{"formula": "alpha-gallium nitride", "case": "in the unit cell of AlN", "measured": "unstrained GaN (P63mc): C33 398 GPa (single crystal, 300 K), Poisson's ratio 0.183 (298 K), longitudinal speed of sound 7.8 km/s (from the single-crystal elastic constants), transverse speed of sound 4.44 km/s (from the single-crystal elastic constants), Debye temperature 600 K (298 K); unstrained GaN (wurtzite, P63mc): C44 105 GPa", "xc": "DFT (PBE)", "C33 [GPa]": 450.2, "C44 [GPa]": 90.80, "Poisson's ratio (Voigt–Reuss–Hill average)": 0.322, "polycrystalline P-wave velocity [km s⁻¹]": 7.818, "speed of sound (shear waves, polycrystal) [km s⁻¹]": 4.003, "Debye temperature (elastic) [K]": 607.1}
{"formula": "BrMg2P", "sg": "No. 156", "xc": "DFT (PBE)", "C33 [GPa]": 95.90, "C44 [GPa]": 7.95, "Poisson's ratio (Voigt–Reuss–Hill average)": 0.325, "polycrystalline P-wave velocity [km s⁻¹]": 5.053, "speed of sound (shear waves, polycrystal) [km s⁻¹]": 2.575, "Debye temperature (elastic) [K]": 300.4}
{"formula": "2H-WTe2", "sg": "P63/mmc", "xc": "rVV10", "C33 [GPa]": 50.92, "C44 [GPa]": 17.19, "Poisson's ratio (Voigt–Reuss–Hill average)": 0.213}
{"formula": "Al3GaO6", "sg": "No. 148", "xc": "DFT (r2SCAN)", "C33 [GPa]": 351.9, "C44 [GPa]": 92.16, "Poisson's ratio (Voigt–Reuss–Hill average)": 0.243, "polycrystalline P-wave velocity [km s⁻¹]": 9.220, "speed of sound (shear waves, polycrystal) [km s⁻¹]": 5.370, "Debye temperature (elastic) [K]": 844.7}
{"formula": "InGaN2", "sg": "P3m1", "xc": "DFT (PBEsol)", "C33 [GPa]": 309.5, "C44 [GPa]": 59.83, "Poisson's ratio (Voigt–Reuss–Hill average)": 0.299, "Vickers hardness predicted by an empirical model [GPa]": 10.76, "polycrystalline P-wave velocity [km s⁻¹]": 6.142, "speed of sound (shear waves, polycrystal) [km s⁻¹]": 3.290}
{"formula": "NbO6Sr2Ti", "sg": "No. 123", "xc": "DFT (PBEsol)", "C33 [GPa]": 365.7, "C44 [GPa]": 87.05, "Poisson's ratio (Voigt–Reuss–Hill average)": 0.265, "polycrystalline P-wave velocity [km s⁻¹]": 7.651, "speed of sound (shear waves, polycrystal) [km s⁻¹]": 4.326, "Debye temperature (elastic) [K]": 618.9}
{"formula": "WZ aluminum arsenide", "measured": "AlAs (F-43m): longitudinal speed of sound 5.7 km/s (approximate, derived from GaAs/AlAs superlattice line frequencies with elastic model, along growth axis, Raman folded acoustic phonons); AlAs (zincblende, F-43m): Poisson's ratio 0.3, Vickers hardness 5 GPa", "xc": "DFT (r2SCAN)", "C33 [GPa]": 161.1, "C44 [GPa]": 35.83, "Poisson's ratio (Voigt–Reuss–Hill average)": 0.258, "Vickers hardness predicted by an empirical model [GPa]": 6.607, "polycrystalline P-wave velocity [km s⁻¹]": 6.024, "speed of sound (shear waves, polycrystal) [km s⁻¹]": 3.440}
{"formula": "HfN (hafnium nitride)", "sg": "No. 194", "measured": "HfN (NaCl type, Fm-3m): Debye temperature 291 K (298 K, diffraction, X-ray Debye-Waller factors); HfN (cubic, Fm-3m): Poisson's ratio 0.25", "xc": "DFT (PBEsol)", "C33 [GPa]": 585.0, "C44 [GPa]": 136.8, "Poisson's ratio (Voigt–Reuss–Hill average)": 0.246, "polycrystalline P-wave velocity [km s⁻¹]": 6.071, "speed of sound (shear waves, polycrystal) [km s⁻¹]": 3.522, "Debye temperature (elastic) [K]": 518.0}